{"formula": "W2NiCuAl4", "sg": "P4/mmm, tetragonal", "case": "biaxial ε_∥ = +0.8%, (001) plane", "xc": "DFT-PBEsol", "a [Å]": 3.837, "cell length c [Å]": 7.567, "mass density [g cm⁻³]": 8.912, "mean distance to the closest neighbouring atom [Å]": 2.683, "minimum first-shell distance around Ni [Å]": 2.673, "maximum distance from Ni to its first-shell neighbors [Å]": 2.713}
{"formula": "Cr2AlB2", "sg": "Cmmm", "measured": "a = 2.939, b = 11.06, c = 2.971 Å (powder X-ray diffraction, on the paper's own axes)", "xc": "DFT-PBEsol", "a [Å]": 2.902, "unit-cell edge length b [Å]": 10.97, "cell length c [Å]": 2.901, "mass density [g cm⁻³]": 5.484, "mean distance to the closest neighbouring atom [Å]": 2.010, "minimum first-shell distance around Cr [Å]": 2.146}
{"formula": "FeCo7", "sg": "Fmmm, orthorhombic", "case": "biaxial ε_∥ = -2%, (010) plane", "xc": "DFT-PBE", "a [Å]": 4.894, "unit-cell edge length b [Å]": 7.230, "cell length c [Å]": 9.809, "mass density [g cm⁻³]": 8.964, "mean distance to the closest neighbouring atom [Å]": 2.429, "minimum first-shell distance around Fe [Å]": 2.447}
{"formula": "sinoite (Si2N2O)", "case": "uniaxial strain ∥ [100]: +2%", "measured": "Si2N2O (Cmc21): a = 8.871, b = 5.491, c = 4.85 Å (diffraction, on the paper's own axes); unstrained Si2N2O (orthorhombic, Cmc21): density = 2.81 g/cm³ (theoretical density)", "xc": "DFT (LDA)", "a [Å]": 9.065, "unit-cell edge length b [Å]": 5.459, "cell length c [Å]": 4.831, "mass density [g cm⁻³]": 2.783, "mean distance to the closest neighbouring atom [Å]": 1.669, "minimum first-shell distance around Si [Å]": 1.635}
{"formula": "LiAg3Cl4", "sg": "C2/m", "case": "+3% biaxial strain in the (001) plane", "xc": "DFT-PBE", "a [Å]": 13.35, "unit-cell edge length b [Å]": 3.988, "cell length c [Å]": 6.579, "mass density [g cm⁻³]": 4.566, "mean distance to the closest neighbouring atom [Å]": 2.677, "minimum first-shell distance around Li [Å]": 2.628}
{"formula": "K3NbO8", "sg": "I-42m, tetragonal", "measured": "a = 6.79, c = 7.88 Å (K3CrO8 type)", "xc": "DFT-PBE", "a [Å]": 6.899, "cell length c [Å]": 8.067, "mass density [g cm⁻³]": 2.925, "mean distance to the closest neighbouring atom [Å]": 1.859}
{"formula": "Y3FeAs3", "sg": "Cmce, orthorhombic", "xc": "DFT-PBE", "a [Å]": 17.63, "unit-cell edge length b [Å]": 6.013, "cell length c [Å]": 11.95}
{"formula": "Mn3Sb4O6F6", "sg": "I-43m, cubic", "xc": "PBE+U", "a [Å]": 8.550}
{"formula": "Pb2ScNbO6", "sg": "Amm2, orthorhombic", "case": "uniaxial strain ∥ [100]: +1%", "xc": "DFT-PBEsol", "a [Å]": 8.113, "unit-cell edge length b [Å]": 5.776, "cell length c [Å]": 5.875, "mass density [g cm⁻³]": 7.821, "mean distance to the closest neighbouring atom [Å]": 2.032, "minimum first-shell distance around Nb [Å]": 1.865}
{"formula": "CuAlCr4S8", "sg": "F-43m, cubic", "case": "biaxial ε_∥ = +1%, (111) plane", "measured": "unstrained CuAlCr4S8 (F-43m): a = 9.941 Å (300 K, synchrotron powder XRD)", "xc": "DFT-PBEsol", "a [Å]": 9.856, "mass density [g cm⁻³]": 3.851, "mean distance to the closest neighbouring atom [Å]": 2.298, "minimum first-shell distance around Al [Å]": 2.275, "maximum distance from Al to its first-shell neighbors [Å]": 2.286, "out-of-plane strain normal to (111) [%]": -0.820}
{"formula": "ordered Sn1.5Ge1.5N4", "sg": "R3, rhombohedral", "case": "biaxial ε_∥ = -0.8%, (0001) plane", "xc": "DFT-PBEsol", "a [Å]": 9.976, "cell length c [Å]": 6.271, "mass density [g cm⁻³]": 6.323, "mean distance to the closest neighbouring atom [Å]": 1.891, "minimum first-shell distance around Sn [Å]": 1.984, "maximum distance from Sn to its first-shell neighbors [Å]": 2.042}
{"formula": "InAlP2", "sg": "Cm", "xc": "DFT-PBEsol", "a [Å]": 14.85, "unit-cell edge length b [Å]": 4.001, "cell length c [Å]": 6.924, "mass density [g cm⁻³]": 3.716, "mean distance to the closest neighbouring atom [Å]": 2.411, "∠(a, c) of the conventional cell [deg]": 117.7}
{"formula": "hexagonal Ni2In", "sg": "P6_3/mmc, hexagonal", "case": "10 GPa", "measured": "Ni2In (ε, NiAs (B8) type, P63/mmc) at ambient pressure: a = 4.179, c = 5.131 Å (33.3 at.% In)", "xc": "DFT-PBE", "a [Å]": 4.235, "cell length c [Å]": 5.135, "mass density [g cm⁻³]": 9.671, "mean distance to the closest neighbouring atom [Å]": 2.486, "average distance from the In site to its 11 nearest neighbors [Å]": 2.640}
{"formula": "CaV2O5", "sg": "Pmmn, orthorhombic", "measured": "a = 3.6 Å (X-ray diffraction, on the paper's own axes)", "xc": "PBE+U", "a [Å]": 3.607, "unit-cell edge length b [Å]": 11.57, "cell length c [Å]": 5.068}
{"formula": "shcherbinaite (V2O5)", "measured": "a = 3.545, b = 11.498, c = 4.345 Å (diffraction, on the paper's own axes), density = 3.36 g/cm³ (shcherbinaite, synthetic)", "xc": "DFT-PBEsol", "a [Å]": 3.543, "unit-cell edge length b [Å]": 11.59, "cell length c [Å]": 4.259, "mass density [g cm⁻³]": 3.454, "mean distance to the closest neighbouring atom [Å]": 1.696}
{"formula": "Hg2Sb2Te5", "sg": "P-3m1, trigonal", "case": "biaxial ε_∥ = -2%, (0001) plane", "xc": "PBE+D3(BJ)", "a [Å]": 4.233, "cell length c [Å]": 16.95, "mass density [g cm⁻³]": 8.099, "mean distance to the closest neighbouring atom [Å]": 3.008, "minimum first-shell distance around Hg [Å]": 2.995, "maximum distance from Hg to its first-shell neighbors [Å]": 3.038}
{"formula": "ordered GaAs0.8Sb0.2", "sg": "Imm2, orthorhombic", "case": "biaxial ε_∥ = +0.5%, (010) plane", "xc": "DFT-PBEsol", "a [Å]": 4.094, "unit-cell edge length b [Å]": 20.29, "cell length c [Å]": 5.768, "mass density [g cm⁻³]": 5.338, "mean distance to the closest neighbouring atom [Å]": 2.471, "minimum first-shell distance around As [Å]": 2.452}
{"formula": "SiC", "sg": "Pmm2, orthorhombic", "case": "biaxial ε_∥ = +1.2%, (010) plane", "measured": "unstrained SiC (phase not stated): density = 3.211 g/cm³ (black abrasive grain, 98.7% SiC)", "xc": "DFT (r2SCAN)", "a [Å]": 2.930, "unit-cell edge length b [Å]": 6.690, "cell length c [Å]": 4.412, "mass density [g cm⁻³]": 3.079, "mean distance to the closest neighbouring atom [Å]": 1.829, "minimum first-shell distance around C [Å]": 1.602}
{"formula": "Fe2S3", "sg": "R-3c, rhombohedral", "case": "biaxial ε_∥ = +1.6%, (0001) plane", "measured": "unstrained Fe2S3 (phase not stated): density = 4.3 g/cm³ (given as specific gravity)", "xc": "DFT-PBE", "a [Å]": 5.929, "cell length c [Å]": 13.81, "mass density [g cm⁻³]": 4.926, "mean distance to the closest neighbouring atom [Å]": 2.266, "minimum first-shell distance around Fe [Å]": 2.266, "maximum distance from Fe to its first-shell neighbors [Å]": 2.275}
{"formula": "RhCo", "sg": "P-6m2", "case": "+3% biaxial strain in the (0001) plane", "xc": "DFT-PBEsol", "a [Å]": 2.698, "cell length c [Å]": 4.066, "mass density [g cm⁻³]": 10.49, "mean distance to the closest neighbouring atom [Å]": 2.561, "minimum first-shell distance around Co [Å]": 2.561, "maximum distance from Co to its first-shell neighbors [Å]": 2.698}
{"formula": "InGa2N3", "sg": "P6_3mc, hexagonal", "xc": "DFT-PBE", "a [Å]": 3.336, "cell length c [Å]": 16.40, "mass density [g cm⁻³]": 6.226, "mean distance to the closest neighbouring atom [Å]": 1.993}
{"formula": "ScGaTa2O8", "sg": "Imm2, orthorhombic", "case": "5 GPa", "xc": "DFT-PBE", "a [Å]": 6.627, "unit-cell edge length b [Å]": 6.690, "cell length c [Å]": 6.193, "mass density [g cm⁻³]": 7.314, "mean distance to the closest neighbouring atom [Å]": 1.975, "minimum first-shell distance around Ta [Å]": 1.931}
{"formula": "RuCo2NiSi8", "sg": "C2/m, monoclinic", "case": "12 GPa", "xc": "DFT-PBE", "a [Å]": 12.59, "unit-cell edge length b [Å]": 3.737, "cell length c [Å]": 6.566, "mass density [g cm⁻³]": 5.475, "mean distance to the closest neighbouring atom [Å]": 2.279, "minimum first-shell distance around Ni [Å]": 2.289}
{"formula": "ordered GeZr0.5Ti0.5O3", "sg": "P4/mmm, tetragonal", "case": "2 GPa", "xc": "DFT-PBE", "a [Å]": 4.010, "cell length c [Å]": 7.935, "mass density [g cm⁻³]": 4.949, "mean distance to the closest neighbouring atom [Å]": 2.108, "minimum first-shell distance around Ge [Å]": 2.704, "maximum distance from Ge to its first-shell neighbors [Å]": 2.942}
{"formula": "AlBN2", "sg": "P3m1, trigonal", "xc": "DFT-PBE", "a [Å]": 2.870, "cell length c [Å]": 4.682, "mass density [g cm⁻³]": 3.271, "mean distance to the closest neighbouring atom [Å]": 1.649, "minimum first-shell distance around B [Å]": 1.523, "maximum distance from B to its first-shell neighbors [Å]": 1.523}
{"formula": "SiO2", "sg": "C2", "measured": "SiO2 (amorphous, fused quartz fiber): density = 2.2 g/cm³", "xc": "DFT-PBE", "a [Å]": 7.662, "unit-cell edge length b [Å]": 12.05, "cell length c [Å]": 4.959, "mass density [g cm⁻³]": 1.903, "mean distance to the closest neighbouring atom [Å]": 1.627, "∠(a, c) of the conventional cell [deg]": 113.7}
{"formula": "ordered GaTe0.75S0.25", "sg": "P3m1, trigonal", "case": "biaxial ε_∥ = -3%, (0001) plane", "xc": "PBE+D3(BJ)", "a [Å]": 3.855, "cell length c [Å]": 16.53, "mass density [g cm⁻³]": 5.414, "mean distance to the closest neighbouring atom [Å]": 2.501, "minimum first-shell distance around Te [Å]": 2.618, "maximum distance from Te to its first-shell neighbors [Å]": 2.624}
{"formula": "BaSrIrO4", "sg": "I4mm, tetragonal", "case": "biaxial ε_∥ = -3%, (001) plane", "xc": "DFT-PBEsol", "a [Å]": 3.832, "cell length c [Å]": 13.19, "mass density [g cm⁻³]": 8.250, "mean distance to the closest neighbouring atom [Å]": 2.156, "minimum first-shell distance around Ba [Å]": 2.571, "maximum distance from Ba to its first-shell neighbors [Å]": 2.871}
{"formula": "MnP-type VAs", "sg": "Pnma, orthorhombic", "case": "biaxial ε_∥ = +3%, (010) plane", "measured": "VAs (Pnma): a = 5.85, b = 3.366, c = 6.289 Å (powder X-ray diffraction, on the paper's own axes); unstrained VAs (Pnma): density = 6.28 g/cm³", "xc": "DFT-PBE", "a [Å]": 6.043, "unit-cell edge length b [Å]": 3.245, "cell length c [Å]": 6.460, "mass density [g cm⁻³]": 6.600, "mean distance to the closest neighbouring atom [Å]": 2.467, "minimum first-shell distance around V [Å]": 2.467}
{"formula": "TiMo2ReTe8", "sg": "P-6m2, hexagonal", "xc": "rev-vdW-DF2", "a [Å]": 3.619, "cell length c [Å]": 27.64, "mass density [g cm⁻³]": 7.666, "mean distance to the closest neighbouring atom [Å]": 2.743, "minimum first-shell distance around Mo [Å]": 2.747, "maximum distance from Mo to its first-shell neighbors [Å]": 2.757}
{"formula": "PtNi3Ge2Si2", "sg": "Pm, monoclinic", "case": "biaxial ε_∥ = -0.75%, (001) plane", "xc": "DFT-PBE", "a [Å]": 5.382, "unit-cell edge length b [Å]": 3.446, "cell length c [Å]": 5.904, "mass density [g cm⁻³]": 8.683, "mean distance to the closest neighbouring atom [Å]": 2.349, "minimum first-shell distance around Pt [Å]": 2.371}
{"formula": "ordered Cd0.5Zn0.5Te", "sg": "P3m1, trigonal", "case": "biaxial ε_∥ = -0.8%, (0001) plane", "xc": "DFT-PBE", "a [Å]": 4.473, "cell length c [Å]": 7.491, "mass density [g cm⁻³]": 5.540, "mean distance to the closest neighbouring atom [Å]": 2.722, "minimum first-shell distance around Te [Å]": 2.679, "maximum distance from Te to its first-shell neighbors [Å]": 2.851}